First-principles data

| crystal | space group | system | functional | remark | result | measured |
|---|---|---|---|---|---|---|
| aqueous cleavage of the Si-O bond of SiH3-OSiH3 (a cluster model of hydrogen silsesquioxane) by water (helped by H3PO4) | - | microsolvated by 3 additional H2O, c(etchant) = 1 mol/L, direct path without an adduct | ωB97M-V/C-PCM//B3LYP-D4 | this method missed its lab check; the change with temperature is unreliable | log10(k_Eyring/s⁻¹) per bond at 80 °C with 1 mol/L etchant -1.2; log10(k_Eyring/s⁻¹) per bond at 160 °C with 1 mol/L etchant -0.3 | - |
| the gas-phase reaction SiH2F2 → SiF2 + H2 | - | - | transition-state theory on ωB97M(2)//PBE0-D3(BJ) with Lindemann falloff | the same calculation in ωB97M-V missed its lab check on main-group rates | log10(k_uni/s⁻¹) at 300 °C, 100 Pa N₂ buffer gas -20.2 | - |
| gas-phase dissociative ionization e⁻ + VCl3(OEt) → VCl2(OEt)⁺ + Cl + 2 e⁻ | - | - | r2SCAN-D4//ωB97X-D3(BJ) | not checked against measurements | thermodynamic threshold (T = 0 K) 11.51 eV | - |
| the gas-phase dissociative ionization e⁻ + BCl3(NHMe2) → BCl3 + HNMe2⁺ + 2 e⁻ | - | - | PBE0-D3(BJ)//ωB97X-D3(BJ) | not checked against measurements | thermodynamic threshold (T = 0 K) 9.40 eV | - |
| gaseous BiI3 | - | name: bismuth triiodide | ωB97X-D3(BJ) | - | ω_harm (mode 1 of 6, numbered by increasing wavenumber) 51 cm-1; ω_harm (mode 2 of 6, numbered by increasing wavenumber) 52 cm-1; ω_harm (mode 3 of 6, numbered by increasing wavenumber) 67 cm-1; ω_harm (mode 4 of 6, numbered by increasing wavenumber) 193 cm-1; ω_harm (mode 5 of 6, numbered by increasing wavenumber) 194 cm-1; ω_harm (mode 6 of 6, numbered by increasing wavenumber) 197 cm-1 | - |
| InF3(01-12) | - | reaction In* + F* + C2H6(g) → In(C2H5)* + HF(g) at a top In atom (originally bonded to 6 F), 1.17 nm² cell | rev-vdW-DF2//r2SCAN+rVV10 | not checked against measurements; a state may be metastable | ΔE of ligand uptake 1.28 eV | - |
| OH⁻ formation by electron attachment to gas-phase HO₂ with loss of a neutral oxygen atom | - | parent molecule: hydroperoxyl radical | PBE0-D3(BJ)//ωB97X-D3(BJ) | not checked against measurements | thermodynamic threshold (T = 0 K) 1.31 eV | - |
| beta-Ga₂O₃ (C2/m) containing 1.6×10²¹ germanium atoms per cubic centimeter in place of 4.17% of its gallium atoms | - | uncharged dopants in a regular array, each next to 4 oxygen atoms, r2SCAN lattice as before doping, mirror-only site symmetry, SOC ignored | TASK on r2SCAN geometries | not checked against measurements; another form is close in energy, and other methods may prefer it | Fermi velocity relative to that of the undoped band, corrected for supercell zone folding 0.99; unfolded spectral weight at the Fermi level 91 %; germanium admixture in the band at the Fermi energy 7.8 %; fraction of the band on the replaced host atom prior to doping, at the Fermi surface 2.2 % | - |
| O₂/β-Si₃N₄(0001) adsorption system with site densities of 6.0 per nm² for OH and 6.0 per nm² for NH | - | molecular adsorption, coverage 0.67 nm⁻² | ωB97M-V//r2SCAN+rVV10 | not checked against measurements; the surface is metastable, as it has a lower form | adsorption energy (negative if bound) -0.15 eV | - |
| an O vacancy near the interface of amorphous HfO2 on amorphous InGaZn4O7 | - | 2.0 Å into the amorphous InGaZn4O7 from interface 2, at a site bonded to 1 Ga + 1 In + 2 Zn, Fermi level at the VBM of amorphous InGaZn4O7, against O2 molecules | DFT (r2SCAN) | one site in one model; includes a wider rearrangement of the stack; not converged with the cell's size; not checked against measurements | E_form(q = +1) 2.87 eV | - |
| gas-phase reaction GeH2(NMe2)2 → GeH2(NMe2) + NMe2 | - | - | r2SCAN-D4//PBE0-D3(BJ) | not checked against measurements | bond-breaking enthalpy at 298 K 257.7 kJ/mol | - |
| the gas-phase dissociative electron attachment e⁻ + LaHEt2 → LaEt2⁻ (rearranged) + H | - | - | B2GP-PLYP-D3(BJ)//ωB97X-D3(BJ) | not checked against measurements | thermodynamic threshold (T = 0 K) 2.30 eV | - |
| CF adsorbed on clean Ge(100)-(2×2), primitive cell, buckled dimers | - | coverage 0.78 per nm², reacted: its C on 2 Ge, inserted into a surface bond, and in the surface 1 Ge-Ge bond opened | r2SCAN+rVV10 | this method missed its lab check; other products may be lower | reaction energy for chemisorption from the gas, with reaction at the surface (negative = exothermic) -2.85 eV | - |
| aqueous cleavage of the Hf-O bond of Hf(OH)3-OTi(OH)3 (a cluster model of doped or mixed HfO2) by acid hydrolysis with H3O⁺ | - | microsolvated by 3 additional H2O, c(etchant) = 1 mol/L, bond hydrolysis | ωB97M-V/SMD//B3LYP-D4 | this method missed its lab check; includes the metal's uptake of water; the metal may hold too few waters; forms with a further bridge, which can be much lower, were left out | Gibbs free energy of the reactant complex relative to the separated reactants at 25 °C -73.6 kJ/mol; ΔG‡ (Hf–O cleavage, 25 °C, vs. separated reactants) 2.1 kJ/mol; ΔG(separated reactants → product complex) at 25 °C -50.2 kJ/mol | - |
| amorphous oxide with a metal composition of In:Ga:Zn = 1:1:2 | - | O atom (bonded to 1 Ga and 3 Zn at 1.87 to 2.09 Å), pristine structure from quench run 5 | LAK on r2SCAN geometries | such values missed their lab check; a learned potential made the glass | C_Q (e²qQ/h) of ¹⁷O 2.40 MHz | - |
| gas-phase ion-pair formation e⁻ + Cu(CNMe) → Cu⁺ + CNMe⁻ (as loosely held pieces) + e⁻ | - | CNMe: methyl isocyanide | B2GP-PLYP-D3(BJ)//ωB97X-D3(BJ) | not checked against measurements | thermodynamic threshold (T = 0 K) 8.78 eV | - |
| low-density a-InGaZnO₄ (5.24 g/cm³) with interstitial O | - | at a site where it rests at charge 0 as a peroxide ion, with O bonded to Ga at 1.91 Å, Ga at 1.95 Å, and O bonded to In at 2.17 Å, Fermi level at the conduction band minimum, against ½O2 | hybrid DFT (HSE06) | a learned potential made the glass; not checked against measurements, and a related check on crystals missed; one site in one model | E_form, charge state 0 1.18 eV; E_form, charge state -2 -0.77 eV | - |
| zinc-blende InP | No. 216 | P_In–Si_In pair, charge +1, Cs symmetry, local vibrational mode: the 3rd highest of 10 found about its light atoms | DFT (r2SCAN) | the defect has a further local mode, which wasn't calculated; further local modes may be missing | fractional contribution of the defect's silicon atom to the kinetic energy of the mode 0.56; fractional contribution to the mode kinetic energy from a P neighbour 2.34 Å away from the Si of the defect 0.19; fractional contribution to the mode kinetic energy from a P neighbour 2.33 Å away from the Si of the defect 0.18; fractional contribution to the mode kinetic energy from a P neighbour 2.21 Å away from the Si of the defect 0.02; angle of the mode eigenvector to a ⟨110⟩ axis at the defect's silicon atom 1 deg | - |
| interstitial O in the subsurface of Si-terminated IrSi(011) | - | axes b < a < c, the most weakly bound atom of an adsorbed layer of 5.1 O atoms/nm² (4 per cell), with the others left on the surface, most stable site up to 2.15 Å deep | rev-vdW-DF2 | the layer reconstructs the surface, and other reconstructions may be lower; a whole plane shifted sideways, so it may depend on the slab's size; metastable, as a structure with another adatom moved lies lower | max. host atom displacement (combined effect of all O in the cell) 1.58 Å; total strain energy of the substrate in the simulation cell, arising from all its O atoms 3.42 eV | - |
| gaseous AuH | - | name: gold monohydride | r2SCAN-D4//ωB97X-D3(BJ) | not checked against measurements | vertical ionization energy 10.23 eV; first adiabatic ionization energy 10.23 eV; vertical EA 0.79 eV; adiabatic electron affinity (AEA) 0.84 eV; vertical electron detachment energy of the anion 0.94 eV | - |
| OH-terminated α-Al₂O₃(0001) with 15.3 bridging OH nm⁻² | - | band of the bend of OH bonded to two Al (one mode per cell) at the reacting site after the step O-H* + SiH3(NSi2H6) → O-SiH3* + disilazane, A_cell = 1.4 nm² | DFT (PBEsol) | such values missed their lab check in r2SCAN+rVV10; the product may have lower forms | harmonic wavenumber 859 cm-1 | - |
| bare W(110) | - | methoxo(methyl)bis(methylcyclopentadienyl)hafnium adsorbed on a full inhibitor layer of trimethoxy(propyl)silane (bound by Si(nPr)(OMe)3 → SiC5H13O2* + CH2O* + ½ H2; 2.0 per nm²), less one molecule per cell,, 1.48 nm² cell, gas at 10 Pa | transition-state theory on r2SCAN+rVV10 | not checked against measurements; the reference layer relaxed to a lower form; with estimated vibrations | log10 of the equilibrium fractional coverage by the intact molecule at 250 °C, ignoring reactions 0.0 | - |
| gas-phase dissociation GaMe3(SMe2) → GaMe2(SMe2) + CH3 | - | - | r2SCAN-D4//ωB97X-D3(BJ) | not checked against measurements | bond cleavage energy at 0 K 2.98 eV | - |
| a free-standing (100) film of 6 cation layers cut from rock salt (Fm-3m) AlN | - | bare | r2SCAN+rVV10 | not checked against measurements | ECN of cation layer 1 from each surface, averaged over the two sides 5.0; ECN of cation layer 2 from each surface, averaged over the two sides 6.0; ECN of cation layer 3 from each surface, averaged over the two sides 6.0 | - |
| amorphous oxide with a metal composition of In:Ga:Zn = 2:1:1 | - | In atom (bonded to 5 O; 3.72 Å from the defect) at an O vacancy (charge 0; the missing O was bonded to 2 In and 1 Ga; nearest metals Ga at 1.6 Å, In at 1.9 Å, In at 2.6 Å, Zn at 2.7 Å and Zn at 2.9 Å) | LAK on r2SCAN geometries | such values missed their lab check, which had only other elements; a learned potential made the glass | C_Q(¹¹⁵In) -262 MHz | - |
| bare monoclinic HfO2(-111) | - | surface O atom (bonded to O and 2 Hf; 1.5 Å below the adsorbate-free surface's top heavy atom; one of 2 alike) beside reacted XeF2 (split into Xe (on Hf) and 2 × F (on Hf)), coverage 0.76 per nm² | r2SCAN+rVV10 | other products may be lower | r(O-O) 1.46 Å; O–Hf bond length 2.26 Å | - |
| silicon (100) surface in the 2×1 reconstruction with one fluorine atom bonded to each dimer atom | - | Cl atom (in BCl2; bonded to B; one of 2 alike) of reacted BCl3 (split into BCl2F (with F from the slab, with no bond to the surface) and Cl (on Si)), adsorbate coverage of 0.85 per nm² | r2SCAN on r2SCAN+rVV10 geometries | other products may be lower | initial-state Bader charge of Cl (no core hole) -0.68 e; Cl Bader charge (core-hole state, incl. hole charge) 0.09 e; gain in QTAIM electron population of the adsorbate due to the core hole (exaggerates the charge transfer) 0.12 | - |
| SiH(NMe2)3 adsorbed on TiN(111), with a full layer of NH in the places of the next N | - | coverage 1.08 per nm², intact | vdW-DF2 | not checked against measurements; an idealized termination | adsorption energy (negative if bound) -0.63 eV | - |
| orthorhombic Sr₂Bi₃ | No. 52 | cell edges a, b, c in order of decreasing length | DFT (r2SCAN) | without dispersion, so weakly bound layers or chains may lie too far apart | unit-cell parameter a 15.701 Å; cell length b 6.850 Å; unit-cell edge length c 6.653 Å | a = 15.631, b = 6.793, c = 6.599 Å (diffraction, on the paper's own axes) |
| reaction 3 Al(CH3CH(CH2)CH3)3(g) + Ti(C6H6)2(g) → Al3Ti(s) + 2 C6H6(g) + 9 CH3C(CH2)CH3(g) + 9/2 H2(g) | - | - | CCSD(T) with measured sublimation enthalpies and rev-vdW-DF2's formation energy of the solid | - | ΔH_298K for the reaction 4.28 eV | - |
| zero-bias (short-circuit) wurtzite AlN(0001) capacitor with two VO₂-terminated SrVO₃(001) contacts | - | monodomain film of 8 cation layers, SrVO₃ in the cubic perovskite structure strained to match it, abrupt interfaces | LDA on r2SCAN+rVV10 geometries | the same calculation in r2SCAN+rVV10 missed its lab check; an electrode reconstructed; sensitive to spin; includes any change in the interface's bonding | Φ_n(P away from electrode) − Φ_n(P toward electrode) 1.53 eV | - |
| amorphous SiO₂ surface with an OH density of 4.1 nm⁻² | - | reaction O-H* + (O)2GaMe* → (O)3Ga* + CH4 (later ligand exchange; following O-H* + GaMe3 → O-GaMe2* + CH4 and then O-H* + O-GaMe2* → (O)2GaMe* + CH4; the grafted Ga is bonded to two O of the surface), lateral cell area of 1.45 nm² | ωB97M-V//r2SCAN+rVV10 with a CCSD(T) cluster correction | not checked against measurements; may be largely strain; one patch of a glass that a learned potential made | ΔE_rxn (separated products) 1.44 eV; ΔE_r to the adsorbed product state, prior to desorption 1.19 eV; ΔE_des of the gaseous product 0.24 eV | - |